First-principles data

- tetradymite-type Bi2Se2Te: DFT-LDA volume 29 Å³ per atom [measured: volume = 29.43 Å³/atom (diffraction)]